Formula  Symmetry  System  Method  Remark  Result  measured
Cs₃ZnBr₅  I4/mcm, No. 140  -4.5% equibiaxial strain in (001)  PET-OMAD-S (machine-learned potential)  -  volume per atom 36.1 Å^3/atom  -
kochkarite (PbBi4Te7)  P-3m1  -  PBE+D3(BJ)  -  volume per atom 33.4 Å^3/atom  -
LuCuNI  P3m1, No. 156  -  DFT-PBE  -  volume per atom 20.5 Å^3/atom  -
Ni₂PF  R3̄m, No. 166  -  rSCAN  -  electronic DOS in a window of about ±0.2 eV centered on the Fermi energy 0.298 states/eV per atom; average Fermi velocity 2.498 10⁵ m/s  -
PbBr2  -  sheet  DFT-r2SCAN  without LO-TO splitting  maximum zone-center phonon frequency (no LO-TO splitting) 142 cm^-1  -
magnesium chromate  I4₁/amd, No. 141  -  DFT-PBEsol  -  lattice parameter a 6.640 angstrom; lattice constant c 6.089 angstrom; crystallographic density D_x 3.471 g/cm³; mean NN distance 1.718 angstrom  -
BST50  P4/mmm, No. 123  under biaxial strain of -3% in the (110) plane, other dimensions fixed  DFT-PBE  -  effective mass of electrons 0.55 m_e  -
SrCu2O2  I41/amd  -2% biaxial strain in the (110) plane  DFT-PBE  -  energy difference ΔE with respect to the unstrained lattice 5.294 meV per atom; half-trace of the in-plane stress tensor (compression negative) -2.729 GPa  -
TiSnS₄  P3̄m1, No. 164  -  PBE+D3(BJ)  doubtful: the gap is so narrow that the bands may be inverted  hole eff. mass (directional harmonic avg.) 0.642 m_e  -
Sc2GeSiO7  Cm  -  mBJ  -  effective mass of electrons 3.02 m_e  -
CaCoSi₂O₆  C2/c, No. 15  NSP calculation  PBE+U  doubtful: it includes the strain energy of another functional's geometry  E − E(FM start) 2209 meV per Co atom  -
Rb₂Ca₂AsSb  P4mm, No. 99  +1% equibiaxial strain in (001)  MACE-MPA-0 (machine-learned potential)  without LO-TO splitting  maximum zone-center phonon frequency (no LO-TO splitting) 186 cm^-1  -
Li₂F  P3̄m1, No. 164  with the lattice vectors of Ag₂F  PET-OMat-S (machine-learned potential)  without LO-TO splitting  maximum zone-center phonon frequency (no LO-TO splitting) 544 cm^-1  -
L12 scandium trialuminide  -  -0.75% equibiaxial strain in (001)  PET-OMat-S (machine-learned potential)  without LO-TO splitting  maximum zone-center phonon frequency (no LO-TO splitting) 338 cm^-1  -
LiSrGaP₂  I4̄m2, No. 119  uniaxial strain ∥ [110]: -2%  SevenNet-l3i5 (machine-learned potential)  -  energy difference ΔE with respect to the unstrained lattice 1.414 meV per atom; uniaxial tensile stress (negative in compression) -1.146 GPa  -
Cu₂CdSnO₄  P3̄m1, No. 164  -  MACE-MPA-0 (machine-learned potential)  -  lowest zone-centre optic mode frequency (negative when imaginary) 31.23 cm^-1  -
B2 ScRu  -  under biaxial strain of +1.5% in the (001) plane, other dimensions fixed  DFT-PBE  -  electronic DOS in a window of about ±0.2 eV centered on the Fermi energy 1.006 states/eV per atom; average Fermi velocity 4.798 10⁵ m/s; energy difference ΔE with respect to the unstrained lattice 7.064 meV per atom; half-trace of the in-plane stress tensor (compression negative) 4.675 GPa  -
IrCo₂Ni  P2₁/m, No. 11  -  PET-OMat-S (machine-learned potential)  -  ΔH_f 0.03 eV/atom  -
CuZr  R-3m  -  PET-MAD-S 1.6 (machine-learned potential)  doubtful: it relaxed to a cell whose proportions differ from the given one's by over 8%  volume per atom 18.0 Å^3/atom  -
InGa₃Al₂N₆  Cm, No. 8  +2% equibiaxial strain in (001)  DFT-PBEsol  -  energy difference ΔE with respect to the unstrained lattice 10.84 meV per atom; half-trace of the in-plane stress tensor (compression negative) 7.329 GPa  -
molybdenum tetraboride  Immm, No. 71  -  r2SCAN+rVV10  doubtful: it includes the strain energy of another functional's geometry  ΔH_f -0.18 eV/atom  -
TaNbVN₃  P6̄m2, No. 187  0% unlike-species pairs, P6̄m2 ordering  PET-OMat-S (machine-learned potential)  -  volume per atom 10.3 Å^3/atom  -
wurtzite ZnS  P63mc  +1.5% uniaxial strain along [0001]  rev-vdW-DF2  without LO-TO splitting  maximum zone-center phonon frequency (no LO-TO splitting) 321 cm^-1  unstrained ZnS (F-43m): highest zone-centre phonon 276.9 cm⁻¹ (inelastic neutron scattering at room temperature)
Mg₂ZrTiO₆  Amm2, No. 38  -  DFT-PBE  -  lowest zone-centre optic mode frequency (negative when imaginary) -102.5 cm^-1; mean electronic dielectric constant ε_∞ 3.797; long-wavelength index of refraction (isotropic average) 1.949  -
CdI2-type hafnium diselenide  -  -  PET-MAD-S 1.6+D3(BJ) (machine-learned potential)  -  lowest zone-centre optic mode frequency (negative when imaginary) 111.9 cm^-1  -
B3 beryllium telluride  -  -  SevenNet-0 (machine-learned potential)  -  volume per atom 22.8 Å^3/atom  -
HfPtSi  F-43m  -  DFT-PBE  -  hole eff. mass (directional harmonic avg.) 0.427 m_e  -
InAl₃P₂As₂  Pmm2, No. 25  +1.5% equibiaxial strain in (010)  DFT-PBEsol  -  hole eff. mass (directional harmonic avg.) 0.231 m_e; energy difference ΔE with respect to the unstrained lattice 4.634 meV per atom; half-trace of the in-plane stress tensor (compression negative) 2.165 GPa  -
Sn5SbAs6  Cm  +1% biaxial strain in the (100) plane  PBE+D3(BJ)  -  calculated energy gap 0.00 eV  -
SrZrTe₆  -  2D slab, isotropic in-plane strain of +2.4%  DFT-PBE  -  electronic DOS in a window of about ±0.2 eV centered on the Fermi energy 0.476 states/eV per atom; energy difference ΔE with respect to the unstrained lattice 14.35 meV per atom; avg. in-plane σ_2D (tension > 0) 3.572 N/m  -
Ag₅NiSn₂  Pmm2, No. 25  -  PET-OMat-S (machine-learned potential)  -  volume per atom 18.3 Å^3/atom  -
NbW  R-3m  -  PET-OMat-S (machine-learned potential)  -  volume per atom 17.6 Å^3/atom  -